Computed values

In experiments on RhHf2 (Fd-3m), the formation enthalpy is -201 kJ/mol (give or take 0.016). optB88-vdW gives RhHf$_{2}$ [Fd-3m] (remark: doubtful: it includes the strain energy of another functional's geometry) a heat of formation of -0.61 eV per atom.

DFT-r2SCAN predicts that a (10-10) slab of Sn$_{3}$Ni$_{2}$RhLa$_{3}$ [P-62m] (film thickness 6.4 Å) has an electronic density of states near the Fermi level (within about 0.2 eV) of 0.692 states/eV per atom.

DFT-r2SCAN gives the (101) surface of Mn2B [I4/mcm] (4.7 Å film) (remark: doubtful) an electronic density of states near the Fermi level (within about 0.2 eV) of 0.445 states/eV per atom, a spin polarization around the Fermi energy of 1.54 % and a largest local spin magnetic moment μ$_{spin}$ of 3.514 μ_B.

DFT-r2SCAN predicts that W substituting for V (site 2 of 8) in V2IrCoGe2 [Pm] (1 in 16) has a substitution energy E$_{sub}$ of 1.40 eV.

PET-OMat-S (machine-learned potential) predicts that V substituting for Nb in Nb3In [Pm-3n] (1 in 24) has a substitution energy E$_{sub}$ of 0.27 eV.

DFT-HSE06 gives a neutral vacancy on the Ta sublattice (v$_{Ta}$) in V$_{2}$TaHfGe$_{2}$ [P4mm] (vs. pure elements, 24 atoms/cell) (remark: doubtful: it includes the strain energy of another functional's geometry) a formation energy E$_{f}$ of 3.22 eV.

EAM (force field) predicts that a (110) slab of Cu$_{5}$Ag [Amm2] (film thickness 5.5 Å) has a surface energy per unit area of 1.30 J/m^2.

DFT-PBEsol predicts that AlAu$_{6}$MgBa$_{2}$ [R-3m] has a unit cell dimension a of 6.858 Å and a unit-cell parameter c of 18.03 Å.

r2SCAN50 predicts that GaAl4N5 [Cm] has a calculated largest spacing between adjacent energy levels near the Fermi level of 7.369 eV and a calculated HOMO-LUMO energy gap ΔE$_{HL}$ of 7.369 eV.

optB88-vdW predicts that neutral antisite Ge on the Ir sublattice (Ge$_{Ir}$) (site 1 of 3) in ZnIr$_{4}$La$_{2}$Ge$_{3}$ [P-4m2] (periodic cell with 30 atoms) has an electronic density of states near the Fermi level (within about 0.4 eV) of 0.560 states/eV per atom.

DFT-HSE06 predicts that ZnInGe [P-1] has an average volume per atom of 20.5 Å³/atom.

DFT-r2SCAN gives a neutral N interstitial (N$_{i}$) in BiPd$_{14}$Zr [P4/mmm] (periodic cell with 32 atoms) an electronic density of states near the Fermi level (within about 0.4 eV) of 0.825 states/eV per atom.

vdW-DF3-opt2 gives a (010) slab of Al$_{2}$Si$_{2}$O$_{7}$ [C2/m] (film thickness 12.2 Å) a valence band maximum below the vacuum level of 7.63 eV.

HSE06+D3(BJ) gives GaAl$_{5}$Se$_{6}$ [Cm] (remark: doubtful) an electron effective mass m* of 0.39 m0.

vdW-DF3-opt1 gives a (010) slab of In$_{2}$CuAg$_{2}$Au$_{3}$ [Cm] (film thickness 7.5 Å) (remark: doubtful: it includes the strain energy of another functional's geometry) a surface energy per unit area of 0.76 J/m^2.

DFT-HSE06 predicts that a (10-10) slab of Co$_{2}$Fe$_{7}$ [P-3m1] (film thickness 10.3 Å) has an electron work function of 4.26 eV.